First-principles data

| Crystal | Space group | System | Theory | Remark | Result | experiment |
|---|---|---|---|---|---|---|
| Cd1 F6 Rb1 Y1 | P312, No. 149 | at the lattice parameters of RbCdBiF6 | DFT (LDA) | - | theoretical band gap 4.8 eV | - |
| Ca1 Mg3 Se4 | Cm, No. 8 | uniaxial [010] strain of -3.6% | vdW-DF3-opt1 | - | energy relative to the unstrained cell 4.224 meV/atom; uniaxial stress, positive in tension -1.361 GPa | - |
| Mg1 O4 W1 | I41/a, No. 88 | - | hybrid DFT (HSE06) | - | theoretical band gap 4.5 eV | Mg1 O4 W1 (P2/c): band gap = 4.95 eV (77 K, excitation threshold of thermally stimulated luminescence) |
| Al1 Ga1 In2 P3 Sb1 | Pm, No. 6 | - | DFT (r2SCAN) | - | theoretical band gap 0.8 eV | - |
| As4Se3 | R-3m | - | HSE06+D3(BJ) | - | volume 21 Å³ per atom | - |
| As1 P1 Sc2 Se8 | P1, No. 1 | - | PET-MAD-S 1.6+D3(BJ) (machine-learned potential) | - | lowest optical phonon at the zone centre (negative if imaginary) 42.64 cm⁻¹ | - |
| Ca1 Hf1 O7 Si2 | C2, No. 5 | - | r2SCAN+D3(BJ) | - | theoretical smallest direct gap 5.838 eV | - |
| Cd1 F6 Rh1 | R-3, No. 148 | - | vdW-DF-C09 | - | density of states within about 0.2 eV of the Fermi level 0.835 states/eV per atom; spin polarisation near the Fermi level -94.66 %; largest spin moment on one atom 0.635 μB | - |
| Mg1 Se2 Te3 Zn4 | R3m, No. 160 | - | hybrid DFT (HSE06) | without LO-TO splitting | highest zone-center phonon frequency 279 cm⁻¹ | - |
| H6 Li1 Na2 Rh1 | P-3m1, No. 164 | (0001)-plane biaxial strain: +1.6% | PBEsol+DMFT | - | largest lasting moment of a d shell in the paramagnet 0.000 μB; largest instantaneous moment of a d shell 1.038 μB | - |
| Ag2 La1 Sn2 Sr1 | P-3m1, No. 164 | - | optB86b-vdW | - | formation energy -0.6 eV per atom | - |
| Co3 Si1 | P63/mmc, No. 194 | +3% (10-10) biaxial strain, out-of-plane dimension fixed | DFT (r2SCAN) | without LO-TO splitting | highest zone-center phonon frequency 330 cm⁻¹ | - |
| S3 Se2 Te1 Zn6 | P-4m2, No. 115 | - | DFT (r2SCAN) | doubtful | hole mass (harmonic mean over directions) 0.488 m_e | - |
| Ca2 Ga1 Pd3 | R-3m, No. 166 | - | SevenNet-0 (machine-learned potential) | - | lowest optical phonon at the zone centre (negative if imaginary) 69.64 cm⁻¹ | - |
| Ag1 Ni1 | R-3m, No. 166 | - | WC | doubtful | net magnetic moment 0.3 μB per atom | - |
| Au1 Ga1 Ti1 | F-43m, No. 216 | (001)-plane biaxial strain: -3.6% | DFT (PBEsol) | - | energy relative to the unstrained cell 20.52 meV/atom; mean in-plane stress, positive in tension -4.936 GPa | - |